Calculated properties

Task: estimate the r2SCAN meta-GGA result for CoPtCu (space group Pmmn, No. 59).
Answer: magnetic moment per atom 0.00 μB per atom

Q: What does r2SCAN meta-GGA give for Mn22SiC6 (space group Fm-3m)?
A: The magnetic moment per atom is 0.00 μB per atom.

Q: What does r2SCAN meta-GGA give for Na3Ce2CdS6 (space group C2/m, No. 12)?
A: The magnetic moment per atom is 0.00 μB per atom.

Task: estimate the r2SCAN meta-GGA result for Ba2Mg2Zn (space group C2/c, No. 15).
Answer: magnetic moment per atom 0.06 μB per atom

Task: estimate the r2SCAN meta-GGA result for Na4Ce3BiS8 (space group R-3m, No. 166).
Answer: magnetic moment per atom 0.06 μB per atom

Q: What does r2SCAN meta-GGA give for La5Ag3 (space group P4/mmm, No. 123)?
A: The magnetic moment per atom is 0.00 μB per atom.

Q: What does r2SCAN+U give for Mn(CO3)2 (space group P21/c, No. 14)?
A: The magnetic moment per atom is 0.33 μB per atom.

Q: What does r2SCAN+U give for CeFe2GeO6 (space group C2/m)?
A: The magnetic moment per atom is 0.00 μB per atom.

Task: estimate the r2SCAN meta-GGA result for CrPt3Cu2 (space group Cmmm, No. 65).
Answer: magnetic moment per atom 0.00 μB per atom

Q: What does r2SCAN+U give for Sr3LaBiCu2HgO10 (space group P1, No. 1)?
A: The magnetic moment per atom is 0.00 μB per atom.

Q: What does r2SCAN+U give for LaCe2O4Br (space group P2/m)?
A: The magnetic moment per atom is 0.25 μB per atom.

Q: What does r2SCAN+rVV10 give for EuGdAgTe3 (space group P21/m)?
A: The magnetic moment per atom is 2.33 μB per atom.

Task: estimate the r2SCAN+U result for CoTaWO6 (space group P42nm, No. 102).
Answer: magnetic moment per atom 0.00 μB per atom

Task: estimate the r2SCAN meta-GGA result for TiNb (space group P21/m, No. 11).
Answer: magnetic moment per atom 0.00 μB per atom

Q: What does r2SCAN meta-GGA give for Ac3Tc2O10 (space group C2/m, No. 12)?
A: The magnetic moment per atom is 0.00 μB per atom.

Task: estimate the r2SCAN meta-GGA result for Y2C (space group Fd-3m, No. 227).
Answer: magnetic moment per atom 0.16 μB per atom

Q: What does r2SCAN meta-GGA give for Cu5FeS4 (space group Pm, No. 6)?
A: The magnetic moment per atom is 0.00 μB per atom.

Q: What does r2SCAN+rVV10 give for KGdGeS4 (space group P21)?
A: The magnetic moment per atom is 0.00 μB per atom.

Q: What does r2SCAN+U give for Ba2Cu4Te4O11Cl4 (space group P-1, No. 2)?
A: The magnetic moment per atom is 0.00 μB per atom.

Task: estimate the r2SCAN+U+rVV10 result for CuNpI6 (space group C2/m).
Answer: magnetic moment per atom 0.25 μB per atom

Q: What does r2SCAN meta-GGA give for ScNiRhPd (space group Pmmm, No. 47)?
A: The magnetic moment per atom is 0.27 μB per atom.

Task: estimate the r2SCAN+U result for Ba2VO4 (space group Pnma, No. 62).
Answer: magnetic moment per atom 0.14 μB per atom

Task: estimate the r2SCAN meta-GGA result for VFeCoGe (space group F-43m).
Answer: magnetic moment per atom 0.50 μB per atom
As measured, VFeCoGe (alloy, Im-3m) has a saturation moment per atom of 0.4481 μB (100 K, magnetization isotherm to 3 T).

Task: estimate the r2SCAN meta-GGA result for NiPd7Pt4 (space group P-3m1, No. 164).
Answer: magnetic moment per atom 0.08 μB per atom

Q: What does r2SCAN+rVV10 give for Cs2LiRuI6 (space group P-3m1, No. 164)?
A: The magnetic moment per atom is 0.00 μB per atom.

Q: What does r2SCAN meta-GGA give for Sc4Co2In5 (space group P2/m, No. 10)?
A: The magnetic moment per atom is 0.09 μB per atom.

Task: estimate the r2SCAN meta-GGA result for Ag4HfF10 (space group I4/m, No. 87).
Answer: magnetic moment per atom 0.13 μB per atom

Task: estimate the r2SCAN meta-GGA result for La2CuGa (space group P4/mmm, No. 123).
Answer: magnetic moment per atom 0.05 μB per atom

Task: estimate the r2SCAN meta-GGA result for Y4MnGe8 (space group Pmm2).
Answer: magnetic moment per atom 0.00 μB per atom

Q: What does r2SCAN meta-GGA give for Li3Ce2YSe6 (space group C2/m)?
A: The magnetic moment per atom is 0.00 μB per atom.

Q: What does r2SCAN meta-GGA give for V2CoNi6 (space group Fmmm, No. 69)?
A: The magnetic moment per atom is 0.00 μB per atom.

Task: estimate the r2SCAN meta-GGA result for Mn2RuRh9 (space group P4/mmm, No. 123).
Answer: magnetic moment per atom 0.00 μB per atom